Simulation summary

Y<sub>4</sub>GaN<sub>3</sub> (P6<sub>3</sub>/mmc) / r²SCAN / atomic volume: 17.2 Å³/atom
Pb<sub>12</sub>Ti<sub>10</sub>NbTcO<sub>36</sub> (Fmm2) / r²SCAN / magnetization M: 0.00 μ_B/atom
BaPtBi (P-6m2), neutral Ba vacancy (V<sub>Ba</sub>) / r²SCAN / vacancy-induced change in total magnetic moment: 0.00 μB
Pd4Hg3Cd (I4/mmm), (100) surface / r²SCAN / surface energy per unit area: 0.96 J/m2
PbHf<sub>2</sub>GeO<sub>8</sub> (I-42m) / an optimally tuned hybrid (PBE-based) / tuned amount of Fock exchange in the short range: 22.8 % / position variance ⟨r²⟩ − ⟨r⟩² of the tuning Wannier function: 1.12 Å²
ScRh<sub>2</sub>Ga (Fm-3m), (331) facet / r²SCAN / surface energy per unit area: 2.01 J/m2
TiGeSi (Cmcm), (010) surface, slab: large / RPBE / DFT-RPBE adsorption energy E<sub>ads</sub> of H: 0.13 eV
Hf<sub>7</sub>ZrO<sub>16</sub> (P-1) / r²SCAN / atomic volume: 11.6 Å³/atom
Lu<sub>2</sub>SeS<sub>2</sub> (Immm) / r2SCAN+rVV10 / formation energy per atom: -2.25 eV atom⁻¹
YCo<sub>14</sub>Ni<sub>6</sub>Al<sub>2</sub>B<sub>6</sub> (R3m) / r²SCAN / B<sub>0</sub>: 216 GPa
AgSbS (Pnma), (100) facet / r2SCAN+rVV10 / ionization potential: 4.83 eV
Pr5Si4 (P6/mmm) / r²SCAN / density: 5.77 g/cc / energy above the lowest-energy combination of other phases: 27 meV atom⁻¹ / DOS(E<sub>F</sub>): 0.70 per eV per atom; vs experiment: Pr5Si4 (P41212): density = 5.829 g/cm³ (X-ray)
(100) CdI4Pb surface (I4_1/a, no. 88) / r2SCAN+rVV10 / surface energy per unit area: 0.21 J/m2
NiNb<sub>2</sub>O<sub>6</sub> (P4<sub>2</sub>/mnm) / r2SCAN+U / theoretical band-gap energy: 2.63 eV; vs experiment: NiNb2O6 (columbite-type orthorhombic, Pbcn): band gap = 2.2 eV
Cd<sub>2</sub>ZrSiN<sub>4</sub> (Pc), C substituting for N (C<sub>N</sub>) / the study of a defect (r2SCAN, along one configuration coordinate) / acceptor emission bandwidth at RT: 0.43 eV / Huang-Rhys factor of the defect: 7.3
Y2Bi12GeRuO24 (R-3) / HSE06 / theoretical band-gap energy: 2.19 eV
Pb<sub>3</sub>O<sub>4</sub> (P4<sub>2</sub>/mbc) / r2SCAN+rVV10 / atomic volume: 18.3 Å³/atom; vs experiment: volume = 18.20 Å³/atom (293 K, diffraction)
K<sub>2</sub>(NO<sub>2</sub>)(NO<sub>3</sub>) (P2<sub>1</sub>/m) / r²SCAN / hole self-trapping energy: 1.49 eV / self-trapped hole (STH) level above E<sub>v</sub>: 3.07 eV
Ac3AsSe3 (R3c), (41-50) surface / r²SCAN / surface energy per unit area: 0.77 J/m2
LaMn<sub>2</sub>SiN (Cmcm) / r²SCAN / largest atomic magnetic moment: 2.96 μB / net magnetization: 0.00 T / lowest energy among non-FM spin configurations, referenced to FM: -189 meV per magnetic atom
Fe2Cr3O12 (Pbcn) / r2SCAN+U+rVV10 / magnetization M: 0.00 μ_B/atom
Hf<sub>2</sub>V<sub>2</sub>Si<sub>3</sub> (P2<sub>1</sub>/c), (110) facet / r²SCAN / surface energy per unit area: 2.38 J/m2
CaPoO<sub>3</sub> (Pnma), (001) facet / r²SCAN / ionization potential: 5.89 eV
Mg3N6Te2 (R-3) / HSE06 with spin-orbit coupling / theoretical band-gap energy: 3.04 eV